Compound; Symmetry; experiment; Method; Result
Li3Co5O8; P2/m; -; r2SCAN+U; computed least direct gap 1.90 eV
sodium borofluoride (NaBF4); I41/a; NaBF4 (orthorhombic, Cmcm): density 2.47 g/cm³ (293 K); r2SCAN0; "computed least direct gap 12.08 eV; density 2.89 g/cm³"
Ba2ZrTiS6; P63mc; -; HSE06 hybrid DFT; computed least direct gap 0.68 eV
LuCuOTe; P4/nmm; -; r2SCAN+rVV10; computed least direct gap 2.14 eV
CuMg(CO3)2; P-1; -; r2SCAN meta-GGA; computed least direct gap 1.22 eV
AcAuSn; F-43m; -; HSE06 hybrid DFT; computed least direct gap 0.12 eV
BaCu2TiSe4; Pbcm; -; HSEsol; "computed least direct gap 2.05 eV; density 5.41 g/cm³; energy above competing phases 6 meV/atom"
zinc(II) chloride (ZnCl2); Pa-3; -; HSE06 hybrid DFT; computed least direct gap 3.67 eV
HfS2Br2; C2/m; -; HSE06 hybrid DFT; computed least direct gap 2.59 eV
Ca4MnBN6; I-42m; -; r2SCAN meta-GGA; computed least direct gap 0.96 eV
BaF2; P4/nmm; "BaF2 (Fm-3m): smallest direct gap 11.0 eV (far-UV reflectance); BaF2 (cubic, Fm-3m): density 4.893 g/cm³ (298 K)"; PBE0; "computed least direct gap 9.25 eV; density 5.28 g/cm³; energy above competing phases 77 meV/atom"
MnFeO2; C2/m; -; r2SCAN+U; computed least direct gap 1.86 eV
Rb2LiScF6; Fm-3m; -; r2SCAN0; "computed least direct gap 10.77 eV; density 3.95 g/cm³; energy above competing phases -4 meV/atom"
CuGaSiSe4; I-4; -; HSE06 hybrid DFT; computed least direct gap 2.69 eV
NaAlS2; P-3m1; -; HSE06 hybrid DFT; computed least direct gap 4.26 eV
CaBeO2; I-42d; -; r2SCAN meta-GGA; computed least direct gap 5.51 eV
BaI2O6; C2/c; -; GGA-PBE; computed least direct gap 3.84 eV
C4N4Se; C2/c; -; r2SCAN+D4; computed least direct gap 2.69 eV
manganosite (manganous oxide); -; -; PBE+U; computed least direct gap 2.19 eV
BeCrO4; F-43m; -; r2SCAN+U; computed least direct gap 2.84 eV
NaLi2PO4; Cmc21; -; HSE06 hybrid DFT; computed least direct gap 7.13 eV
BaMgTeSe; P63mc; -; HSE06 hybrid DFT; computed least direct gap 3.18 eV
LuCu3ZnS4; Cc; -; r2SCAN meta-GGA; computed least direct gap 1.65 eV
BaInO2F; P4/mmm; -; HSE06 hybrid DFT; computed least direct gap 3.67 eV
BeGeP2; I-42d; -; HSE06 hybrid DFT; computed least direct gap 1.92 eV
CsBeAuS2; Cccm; -; HSEsol; "computed least direct gap 1.76 eV; density 5.69 g/cm³"
Li2TiGeO5; P-1; -; HSE06 hybrid DFT; computed least direct gap 4.66 eV
CaCuSF; P4/nmm; -; HSE06 hybrid DFT; computed least direct gap 2.90 eV
BaZrN2; P4/nmm; smallest direct gap 1.99 eV (298 K, diffuse reflectance); HSE06 hybrid DFT; "computed least direct gap 2.10 eV; density 5.89 g/cm³; energy above competing phases -135 meV/atom"
gallium orthotantalate (GaTaO4); Pca21; GaTaO4 (P2/c): band gap 4.61 eV (powder, diffuse reflectance); HSEsol; "computed least direct gap 4.61 eV; computed band gap with spin-orbit coupling 4.36 eV; density 9.07 g/cm³; energy above competing phases 86 meV/atom"
LiSiB; F-43m; -; HSE06 hybrid DFT; "computed least direct gap 3.16 eV; density 2.47 g/cm³; energy above competing phases 40 meV/atom"
NiZrI6; R3; -; r2SCAN+rVV10; computed least direct gap 1.67 eV